With r2SCAN+D3(BJ), we obtain for Mg2SnZnO4 [Pmm2] an a-axis lattice constant of 4.151 Å, a b-axis lattice constant of 6.829 Å and a unit-cell parameter c of 3.304 Å.
Calculations on Ge substituting for S (GeS) in 2H-niobium disulfide (doped with 25% germanium) with r2SCAN+rVV10 yield an a-axis lattice constant of 3.245 Å, a unit-cell parameter c of 11.79 Å, a mean distance between the dopant and its 3 nearest neighbours of 2.767 Å and a relative change in mean atomic volume of -7.443 %.
With r²SCAN, we obtain for trigonal WMoC [P3̄m1] an a-axis lattice constant of 3.051 Å, a unit-cell parameter c of 9.305 Å, a density ρ of 12.92 g/cm³, a mean nearest-neighbour (NN) spacing of 2.113 Å and a minimum distance between any two atoms of 2.108 Å.
In experiments on FeGe (P6/mmm), a = 4.997 Å (hexagonal). Calculations on hexagonal FeGe [P6/mmm] with GGA-PBEsol yield an a-axis lattice constant of 4.898 Å, a unit-cell parameter c of 3.979 Å, a density ρ of 7.741 g/cm³, a mean nearest-neighbour (NN) spacing of 2.442 Å and a minimum distance between any two atoms of 2.441 Å.
Calculations on trigonal InGa₃Al₄Se₈ [P3m1] with r2SCAN+D3(BJ) yield an a-axis lattice constant of 3.776 Å and a unit-cell parameter c of 32.72 Å.
With r²SCAN, we obtain for cubic RuFeCoGa [F4̄3m] an a-axis lattice constant of 5.845 Å.
With HSE, we obtain for NaBeP [P-6m2] an a-axis lattice constant of 3.656 Å, a unit-cell parameter c of 4.484 Å, a density ρ of 2.015 g/cm³, a mean nearest-neighbour (NN) spacing of 2.433 Å and a minimum distance between any two atoms of 2.111 Å.
With r²SCAN, we obtain for Pb substituting for Nb (PbNb) in monoclinic indium niobate (1 out of 4) an a-axis lattice constant of 4.886 Å, a b-axis lattice constant of 5.850 Å, a unit-cell parameter c of 5.228 Å, a mean distance between the dopant and its 6 nearest neighbours of 2.165 Å and a relative change in mean atomic volume of 2.947 %.
Experimentally, Mg2CeSi2 (P4/mmm) has a = 4.25, c = 5.765 Å (diffraction). Calculations on Mg2CeSi2 [P4/mmm] with GGA-PBEsol yield an a-axis lattice constant of 4.165 Å and a unit-cell parameter c of 5.789 Å.
Experiment gives UAu2 (P6/mmm) a = 4.756, c = 3.11 Å (diffraction). Calculations on hexagonal UAu₂ [P6/mmm] with GGA-PBEsol (remark: not the ground state) yield an a-axis lattice constant of 4.782 Å and a unit-cell parameter c of 2.930 Å.
With r²SCAN, we obtain for P substituting for Ge (PGe) (site 1 of 2) in tetragonal GeSi₃ [P4̄m2] (1 out of 12) an a-axis lattice constant of 3.894 Å, a unit-cell parameter c of 16.29 Å, a mean distance between the dopant and its 4 nearest neighbours of 2.345 Å and a relative change in mean atomic volume of -0.682 %.
Calculations on Tl substituting for Rb (site 1 of 2) in Rb2LiVCl6 [R-3m] (1 in 8) with r²SCAN yield an a-axis lattice constant of 7.031 Å, a unit-cell parameter c of 34.91 Å, a mean distance between the dopant and its 12 nearest neighbours of 3.533 Å and a relative change in mean atomic volume of -0.401 %.
Calculations on Pb substituting for Al (PbAl) (5-fold site) in andalusite (Al₂SiO₅) (1 out of 8) with HSE yield an a-axis lattice constant of 8.238 Å, a b-axis lattice constant of 8.121 Å, a unit-cell parameter c of 5.614 Å, a mean distance between the dopant and its 5 nearest neighbours of 2.181 Å and a relative change in mean atomic volume of 9.735 %.
With GGA-PBEsol, we obtain for a (001) film of Sc2ZrN3 (about 10 Å thick ({110} on the underlying cubic axes)) an a-axis lattice constant of 3.179 Å, a b-axis lattice constant of 4.488 Å, a mean nearest-neighbour (NN) spacing of 2.148 Å and a geometric thickness (center to center of the outermost atoms) of 7.740 Å.
With r²SCAN, we obtain for ScIn5N6 [P31m] an a-axis lattice constant of 6.138 Å and a unit-cell parameter c of 5.679 Å.
With r²SCAN, we obtain for Ba2SrCa [R3m] an a-axis lattice constant of 4.294 Å, a unit-cell parameter c of 42.86 Å, a density ρ of 2.928 g/cm³, a mean nearest-neighbour (NN) spacing of 4.256 Å and a minimum distance between any two atoms of 4.241 Å.
Calculations on orthorhombic GeSbTe [Pnna] with r2SCAN+D3(BJ) yield an a-axis lattice constant of 5.556 Å, a b-axis lattice constant of 11.08 Å, a unit-cell parameter c of 12.66 Å, a density ρ of 5.486 g/cm³, a mean nearest-neighbour (NN) spacing of 2.610 Å and an average spacing between adjacent layers of 6.332 Å.
Calculations on HfW2 [P63/mmc] with r²SCAN yield an a-axis lattice constant of 5.396 Å and a unit-cell parameter c of 8.663 Å.
With GGA-PBEsol, we obtain for Gd substituting for Cd (GdCd) in chalcopyrite cadmium germanium arsenide (1 out of 8) an a-axis lattice constant of 6.026 Å, a unit-cell parameter c of 11.29 Å, a mean distance between the dopant and its 4 nearest neighbours of 2.779 Å and a relative change in mean atomic volume of 2.163 %.
Calculations on triclinic Sn₂GeSi₉ [P1] with r²SCAN yield an a-axis lattice constant of 3.983 Å, a b-axis lattice constant of 6.933 Å and a unit-cell parameter c of 10.54 Å.
Calculations on Al substituting for In (AlIn) (next to 2 P and 2 Sb) in orthorhombic In₅PAs₂Sb₂ [Imm2] (doped with 20% aluminum) with r²SCAN yield an a-axis lattice constant of 4.339 Å, a b-axis lattice constant of 21.84 Å, a unit-cell parameter c of 6.162 Å, a mean distance between the dopant and its 4 nearest neighbours of 2.570 Å and a relative change in mean atomic volume of -4.060 %.
With r2SCAN+D3(BJ), we obtain for AsTeS2 [P1] an a-axis lattice constant of 4.729 Å, a b-axis lattice constant of 5.972 Å and a unit-cell parameter c of 8.767 Å.
Calculations on Cl substituting for S in Sc5Sb3S [P-31m] (1 in 6) with r²SCAN yield an a-axis lattice constant of 8.466 Å, a unit-cell parameter c of 6.179 Å, a mean distance between the dopant and its 6 nearest neighbours of 2.722 Å and a relative change in mean atomic volume of 0.065 %.
With GGA-PBEsol, we obtain for tetragonal TiCo₃ [I4/mmm] an a-axis lattice constant of 3.553 Å, a unit-cell parameter c of 7.205 Å, a density ρ of 8.204 g/cm³, a mean nearest-neighbour (NN) spacing of 2.512 Å and a minimum distance between any two atoms of 2.512 Å.
With r²SCAN, we obtain for monoclinic Co₃Ni₂O₈ [C2/m] an a-axis lattice constant of 9.060 Å, a b-axis lattice constant of 5.561 Å and a unit-cell parameter c of 4.785 Å.
Calculations on Te substituting for Se (TeSe) in monoclinic Ag₂HgSnS₂Se₂ [C2] (1 out of 8) with r²SCAN yield an a-axis lattice constant of 13.51 Å, a b-axis lattice constant of 5.891 Å, a unit-cell parameter c of 5.929 Å, a mean distance between the dopant and its 4 nearest neighbours of 2.789 Å and a relative change in mean atomic volume of 1.070 %.
Calculations on orthorhombic TaRhZn₂ [Cmm2] with r²SCAN yield an a-axis lattice constant of 4.223 Å, a b-axis lattice constant of 4.226 Å, a unit-cell parameter c of 6.619 Å, a density ρ of 11.66 g/cm³, a mean nearest-neighbour (NN) spacing of 2.634 Å and a mean separation ⟨d⟩ between tantalum and its 14 closest neighbors of 2.893 Å.
With r²SCAN, we obtain for S substituting for O (SO) (site 2 of 4) in triclinic InCuGa₂O₄ [P1̄] (1 out of 16) an a-axis lattice constant of 2.970 Å, a b-axis lattice constant of 5.216 Å, a unit-cell parameter c of 13.00 Å, a mean distance between the dopant and its 4 nearest neighbours of 2.360 Å and a relative change in mean atomic volume of 3.718 %.
Calculations on Ru substituting for Sn (RuSn) in cubic barium stannate (1 out of 8) with r²SCAN yield an a-axis lattice constant of 4.119 Å, a mean distance between the dopant and its 6 nearest neighbours of 2.030 Å and a relative change in mean atomic volume of -0.899 %.
Calculations on Pd substituting for Pt (PdPt) (6-fold site) in monoclinic platinum triiodide [C2/c] (1 out of 8) with r²SCAN yield an a-axis lattice constant of 6.981 Å, a b-axis lattice constant of 12.18 Å, a unit-cell parameter c of 13.41 Å, a mean distance between the dopant and its 6 nearest neighbours of 2.741 Å and a relative change in mean atomic volume of -0.639 %.
With GGA-PBEsol, we obtain for a (111) film of Ag3ZnIn8 (about 11 Å thick) an a-axis lattice constant of 9.240 Å, a mean nearest-neighbour (NN) spacing of 2.814 Å and a geometric thickness (center to center of the outermost atoms) of 9.434 Å.
Calculations on Zn substituting for Cu (ZnCu) in monoclinic La₂Pd₂Cu [C2/m] (1 out of 6) with r²SCAN yield an a-axis lattice constant of 9.729 Å, a b-axis lattice constant of 5.691 Å, a unit-cell parameter c of 4.582 Å, a mean distance between the dopant and its 4 nearest neighbours of 2.710 Å and a relative change in mean atomic volume of 0.484 %.